Computed values

HSE06 predicts that Ru3Ge [#221] has a density of states N(E) averaged over approximately EF ± 0.2 eV of 0.624 states/eV per atom, a spin polarization around the Fermi energy of -63.77 %, a GH of 37.06 GPa, a Young's modulus (Voigt–Reuss–Hill average) of 105.7 GPa, an elastic modulus C11 of 264.7 GPa and an elastic modulus C12 of 225.0 GPa.

MS0 predicts that CrNi6Ge [#123] (remark: doubtful) has an E_f of -0.14 eV per atom.

r²SCAN predicts that TaRuCoGa [P-43m] (remark: doubtful: it includes the strain energy of another functional's geometry) has an E_f of -0.47 eV per atom.

SevenNet-0 (machine-learned potential) gives CeCuPb [P63/mmc] an E_f of -0.27 eV per atom.

HSE06 predicts that Co2Ru4Ni6Cu3 [C2/m] (-2.25% uniaxial strain along [010]) has a theoretical VBM–CBM gap of 0.00 eV.

PBEsol+U predicts that CeGd2In3 [P4/mmm] has a magnetic moment of 2.64 μB/atom.

LDA predicts that NiSi2P3 [#8] (Cm order) (remark: doubtful: it includes the strain energy of another functional's geometry) has an E_f of -0.27 eV per atom.

MACE-MPA-0 (machine-learned potential) predicts that RhRu7 [Fm-3m] has an E_f of 0.11 eV per atom.

vdW-DF gives ZnTiCl6 [#225] a bulk modulus K of 35 GPa.

PBEsol predicts that Pb4SO7 [R3] has a unit cell dimension a of 7.877 Å, a cell length c of 9.239 Å, a density of 9.762 g/cm³ and a mean NN distance of 2.220 Å.

PBEsol predicts that HfZr3Pb2As2 [#187] has a volume per atom of 22.1 A^3/atom.

GW (G0W0@HSE06) gives CsHgScCl6 [P312] a theoretical VBM–CBM gap of 5.57 eV.

LDA gives HfNb2P [#63] (remark: doubtful: it includes the strain energy of another functional's geometry) an E_f of -0.81 eV per atom.

HSE06 gives Mn3FeB3C [#6] (+2.4% biaxial strain in the (001) plane, other dimensions held) (remark: doubtful: it relaxed to a cell whose proportions differ from the given one's by over 8%) a magnetic moment of 1.55 μB/atom.

r2SCANh gives germanium diselenide [#122] (at 8 GPa) a theoretical lowest direct bandgap of 2.037 eV. Experiment gives GeSe2 (P21/c) at ambient pressure a band gap of 2.74 eV (at an unstated temperature).

LDA gives InGaAl4Sb4P2 [Cm] an E_f of -0.20 eV per atom.

r2SCAN+rVV10 predicts that Zr3Si5C6Ge2 [P3m1] has a density of states N(E) averaged over approximately EF ± 0.4 eV of 0.210 states/eV per atom.

HSE06 predicts that MgCdHg2Se4 [#156] (P3m1 order with 30% unlike pairs) has a density of 6.191 g/cm³, a mean NN distance of 2.637 Å, a unit cell dimension a of 4.333 Å and a cell length c of 28.16 Å.

PET-OMat-S (machine-learned potential) predicts that Mn4Al [#87] (remark: without LO-TO splitting) has a highest-frequency Γ mode without LO–TO splitting of 391 cm⁻¹.

PBEsol gives Sr3Sb2O8 [#166] (-2% biaxial strain in the (0001) plane) a CBM effective mass of 0.35 m_0.

PBEsol gives Ta2Nb2GeP7 [#1] an E_f of -0.69 eV per atom.

HSE06 gives Hf2MnPt9 [#123] (spins alternating (001) planes) a density of states N(E) averaged over approximately EF ± 0.4 eV of 0.354 states/eV per atom and a maximum local spin moment of 4.421 Bohr magnetons.

PET-OMat-S (machine-learned potential) gives V5C4N [#166] an E_f of -0.59 eV per atom.

LDA+U predicts that ZnCoO2 [#47] (remark: doubtful) has a CBM effective mass of 0.88 m_0.